Simulation summary

Task: estimate the r²SCAN result for BaZn2Sb2 (Pnma, orthorhombic).
Answer: volume 28 Å3/atom

Q: What does r²SCAN give for Zr14Al28C35O (R3) (no spin)?
A: The volume is 12 Å3/atom.

In experiments on YVO4 (I41/amd), the volume is 13.28 Å³/atom (diffraction).
Task: estimate the r²SCAN+rVV10 result for scheelite-type YVO4 (I41/a, tetragonal).
Answer: volume 12 Å3/atom

Q: What does r²SCAN give for Sr2Cu5Al5 (Amm2, orthorhombic)?
A: The volume is 18 Å3/atom.

Q: What does r²SCAN give for Y2AgZn16 (R3m, rhombohedral)?
A: The volume is 16 Å3/atom.

When Cs4Cu3F10 (P-1) is measured, the volume is 18.43 Å³/atom (diffraction).
Q: What does r²SCAN+U+rVV10 give for Cs4Cu3F10 (C2/m, monoclinic)?
A: The volume is 18 Å3/atom.

When Ba2PdO3 (Immm) is measured, the volume is 17.39 Å³/atom (diffraction).
Q: What does r²SCAN give for Ba2PdO3 (Immm, orthorhombic)?
A: The volume is 18 Å3/atom.

Task: estimate the r²SCAN result for SrCaMgTeO6 (Pc, monoclinic).
Answer: volume 12 Å3/atom

Q: What does r²SCAN give for Fe4AlSi3 (R3)?
A: The volume is 11 Å3/atom.

Task: estimate the r²SCAN result for ordered Ga0.75Al0.25N (Pm, monoclinic).
Answer: volume 11 Å3/atom

Q: What does r²SCAN give for HfTaB2 (Pmmn, orthorhombic)?
A: The volume is 12 Å3/atom.

Q: What does r²SCAN+rVV10 give for LaBi3Te6 (R3m)?
A: The volume is 36 Å3/atom.

Task: estimate the MS2 result for ScAu4 (I4/m, tetragonal).
Answer: volume 17 Å3/atom

Task: estimate the r²SCAN+rVV10 result for N4Te6 (F-43m, cubic) (NM calculation).
Answer: volume 25 Å3/atom

Experimentally, Ba2CaWO6 (I4/m) has a volume of 14.81 Å³/atom (diffraction).
Task: estimate the r²SCAN result for Ba2CaWO6 (Fm-3m) (no spin).
Answer: volume 15 Å3/atom

Q: What does r²SCAN+rVV10 give for RbTiSe2 (R-3m)?
A: The volume is 25 Å3/atom.